crystal & space group & system & measured & method & remark & result \\
\hline
Y$_{2}$ScGaN$_{4}$ & R3m & - & - & PBEsol & - & lattice parameter along the a axis 3.289 Å; c-axis length 31.44 Å; calculated density 5.896 g/cc; average nearest-neighbour interatomic distance 2.286 Å \\
Mg$_{2}$Cd$_{2}$HgSeTe$_{4}$ & Cm & -3% isotropic strain within the (010) plane & - & HSE06 & - & lattice parameter along the a axis 22.96 Å; b lattice parameter 4.696 Å; c-axis length 6.215 Å; calculated density 5.472 g/cc; average nearest-neighbour interatomic distance 2.701 Å; min. Mg–1NN distance 2.538 Å \\
r-boron nitride & - & - & a = 2.504, c = 10.01 Å (rhombohedral, hexagonal axes), density 2.25 g/cm³ (rhombohedral) & r²SCAN+rVV10 & - & lattice parameter along the a axis 2.502 Å; c-axis length 9.680 Å; calculated density 2.356 g/cc; average nearest-neighbour interatomic distance 1.445 Å; min. B–1NN distance 1.445 Å; distance from B to its farthest first-shell neighbor 1.445 Å \\
Ti$_{3}$S$_{2}$Se$_{3}$Te & P3m1 & - & - & r²SCAN+rVV10 & - & lattice parameter along the a axis 3.529 Å; c-axis length 18.31 Å; calculated density 4.811 g/cc; average nearest-neighbour interatomic distance 2.514 Å; min. Ti–1NN distance 2.422 Å; distance from Ti to its farthest first-shell neighbor 2.768 Å \\
NaAgYInI6 & R3 & +2% biaxial strain in the (0001) plane & - & HSE06 & - & lattice parameter along the a axis 8.081 Å; c-axis length 21.95 Å; calculated density 4.399 g/cc; average nearest-neighbour interatomic distance 3.110 Å; min. I–1NN distance 3.045 Å; distance from I to its farthest first-shell neighbor 3.558 Å \\
TaMoS3Se & P3m1 & - & - & r²SCAN+D3(BJ) & - & lattice parameter along the a axis 3.278 Å; c-axis length 12.46 Å; calculated density 6.473 g/cc; average nearest-neighbour interatomic distance 2.455 Å \\
NiPt$_{4}$ & C2/m & - & - & PBEsol & - & lattice parameter along the a axis 4.725 Å; b lattice parameter 2.735 Å; c-axis length 11.14 Å; calculated density 19.54 g/cc; average nearest-neighbour interatomic distance 2.633 Å; average nearest-neighbor distance around Ni (CN = 12) 2.650 Å \\
AgZnSbO$_{4}$ & I-4 & - & - & r²SCAN & - & lattice parameter along the a axis 5.338 Å; c-axis length 8.203 Å; calculated density 5.101 g/cc; average nearest-neighbour interatomic distance 1.964 Å \\
IrPtSn$_{4}$ & P4/mmm & +0.8% isotropic strain within the (001) plane & - & r²SCAN & - & lattice parameter along the a axis 4.574 Å; c-axis length 6.358 Å; calculated density 10.76 g/cc; average nearest-neighbour interatomic distance 2.775 Å; min. Ir–1NN distance 2.770 Å; distance from Ir to its farthest first-shell neighbor 2.770 Å \\
BaAgZn$_{2}$Ga & Imm2 & P = 2 GPa & - & r²SCAN & - & lattice parameter along the a axis 4.634 Å; b lattice parameter 4.700 Å; c-axis length 10.02 Å; calculated density 6.783 g/cc; average nearest-neighbour interatomic distance 2.749 Å; min. Ag–1NN distance 2.630 Å \\
Ti$_{4}$PAsBiSb & P2/m & - & - & r²SCAN & - & lattice parameter along the a axis 6.484 Å; b lattice parameter 3.689 Å; c-axis length 6.776 Å; calculated density 6.782 g/cc; average nearest-neighbour interatomic distance 2.547 Å; lattice parameter β (conventional cell) 108.4 ° \\
Ba$_{2}$BiTaO$_{6}$ & C2/m & +1% isotropic strain within the (100) plane & - & r²SCAN & - & lattice parameter along the a axis 10.47 Å; b lattice parameter 6.106 Å; c-axis length 6.171 Å; calculated density 7.901 g/cc; average nearest-neighbour interatomic distance 2.176 Å; min. Bi–1NN distance 2.329 Å \\
wurtzite SiGe & P6$_{3}$mc & P = 1 GPa & - & HSE06 & - & lattice parameter along the a axis 3.895 Å; c-axis length 6.431 Å; calculated density 3.959 g/cc; average nearest-neighbour interatomic distance 2.390 Å; min. Ge–1NN distance 2.390 Å; distance from Ge to its farthest first-shell neighbor 2.406 Å \\
iron disilicide & Fm-3m & - & a = 5.43 Å (γ, cubic CaF2 type, metastable phase); FeSi2 (Cmce): density 4.74 g/cm³ & r²SCAN & - & lattice parameter along the a axis 5.343 Å; calculated density 4.877 g/cc; average nearest-neighbour interatomic distance 2.314 Å \\
Ta$_{2}$W$_{2}$CN$_{3}$ & Pm & - & - & r²SCAN & - & lattice parameter along the a axis 5.710 Å; b lattice parameter 2.918 Å; c-axis length 5.807 Å; calculated density 15.43 g/cc; average nearest-neighbour interatomic distance 2.184 Å; lattice parameter β (conventional cell) 119.3 ° \\
Co$_{2}$Al$_{2}$Ge & P-3m1 & - & - & r²SCAN & - & lattice parameter along the a axis 3.944 Å; c-axis length 4.907 Å; calculated density 6.140 g/cc; average nearest-neighbour interatomic distance 2.409 Å \\
Al2BAs3 & Imm2 & +1% biaxial strain in the (100) plane & - & PBEsol & - & lattice parameter along the a axis 3.733 Å; b lattice parameter 11.52 Å; c-axis length 5.514 Å; calculated density 4.057 g/cc; average nearest-neighbour interatomic distance 2.222 Å; min. Al–1NN distance 2.430 Å \\
PdNi$_{5}$ & Cmmm & - & - & r²SCAN & - & lattice parameter along the a axis 3.572 Å; b lattice parameter 10.67 Å; c-axis length 3.570 Å; calculated density 9.761 g/cc; average nearest-neighbour interatomic distance 2.470 Å \\
Ta$_{4}$Nb$_{3}$V & P4/mmm & - & - & r²SCAN & - & lattice parameter along the a axis 3.267 Å; c-axis length 13.09 Å; calculated density 12.52 g/cc; average nearest-neighbour interatomic distance 2.819 Å \\
LiCu$_{2}$BiS$_{4}$ & I-42m & - & - & r²SCAN & - & lattice parameter along the a axis 5.504 Å; c-axis length 11.04 Å; calculated density 4.680 g/cc; average nearest-neighbour interatomic distance 2.337 Å; min. Li–1NN distance 2.420 Å; distance from Li to its farthest first-shell neighbor 2.420 Å \\
Nb$_{2}$Mo$_{4}$IrPt & Pmmm & - & - & r²SCAN & - & lattice parameter along the a axis 5.022 Å; b lattice parameter 5.029 Å; c-axis length 5.055 Å; calculated density 12.45 g/cc; average nearest-neighbour interatomic distance 2.565 Å \\
γ′-TaCo$_{3}$ & - & - & a = 3.647 Å (α, Cu3Au type, metastable phase, X-ray diffraction), density 12.25 g/cm³ (α, Cu3Au type, X-ray density, metastable phase, X-ray diffraction) & r²SCAN & - & lattice parameter along the a axis 3.600 Å; calculated density 12.73 g/cc; average nearest-neighbour interatomic distance 2.546 Å; average nearest-neighbor distance around Co (CN = 12) 2.546 Å \\
Ir$_{2}$Ni & P-3m1 & - & - & r²SCAN & - & lattice parameter along the a axis 2.680 Å; c-axis length 6.356 Å; calculated density 18.61 g/cc; average nearest-neighbour interatomic distance 2.577 Å; min. Ni–1NN distance 2.577 Å; distance from Ni to its farthest first-shell neighbor 2.680 Å \\
Sn2GeSi9 & P3m1 & -1.2% uniaxial strain along [0001] & - & r²SCAN & - & lattice parameter along the a axis 3.974 Å; c-axis length 19.57 Å; calculated density 3.490 g/cc; average nearest-neighbour interatomic distance 2.395 Å; min. Sn–1NN distance 2.506 Å; distance from Sn to its farthest first-shell neighbor 2.580 Å \\
wurtz-stannite CZSiS & - & - & a = 7.437, b = 6.4, c = 6.139 Å (296 K, diffraction, on the paper's own axes), density 3.94 g/cm³ (orthorhombic) & r²SCAN & - & lattice parameter along the a axis 7.312 Å; b lattice parameter 6.410 Å; c-axis length 6.115 Å; calculated density 4.042 g/cc; average nearest-neighbour interatomic distance 2.199 Å; min. Cu–1NN distance 2.273 Å \\
La$_{3}$As$_{2}$Bi & P-3m1 & - & - & r²SCAN & - & lattice parameter along the a axis 4.477 Å; c-axis length 11.06 Å; calculated density 6.706 g/cc; average nearest-neighbour interatomic distance 3.146 Å \\
calcium indium oxide & P2$_{1}$/m & - & - & r²SCAN & - & lattice parameter along the a axis 6.279 Å; b lattice parameter 4.299 Å; c-axis length 7.359 Å; calculated density 5.607 g/cc; average nearest-neighbour interatomic distance 2.151 Å; lattice parameter β (conventional cell) 95.84 ° \\
Co$_{2}$WSi$_{3}$ & P-4m2 & - & - & r²SCAN & - & lattice parameter along the a axis 3.846 Å; c-axis length 5.432 Å; calculated density 7.977 g/cc; average nearest-neighbour interatomic distance 2.351 Å \\
α-mercury(II) sulfide & - & - & a = 4.146, c = 9.497 Å (cinnabar) & r²SCAN & doubtful: two programs disagree under PBEsol & lattice parameter along the a axis 4.272 Å; mean S-site bond distance (CN = 4) 2.816 Å \\
GaAlS$_{2}$Se & Cm & - & - & r²SCAN & - & lattice parameter along the a axis 12.42 Å; b lattice parameter 3.748 Å; c-axis length 5.470 Å; calculated density 3.453 g/cc; average nearest-neighbour interatomic distance 2.262 Å; lattice parameter β (conventional cell) 115.1 ° \\
PNO & I212121 & - & - & r²SCAN & - & lattice parameter along the a axis 4.441 Å; b lattice parameter 4.770 Å; c-axis length 7.015 Å; calculated density 2.726 g/cc; average nearest-neighbour interatomic distance 1.569 Å; min. O–1NN distance 1.592 Å \\
In$_{5}$Al$_{3}$As$_{4}$Sb$_{4}$ & R3m & - & - & r²SCAN & - & lattice parameter along the a axis 4.373 Å; c-axis length 85.74 Å; calculated density 5.059 g/cc; average nearest-neighbour interatomic distance 2.617 Å \\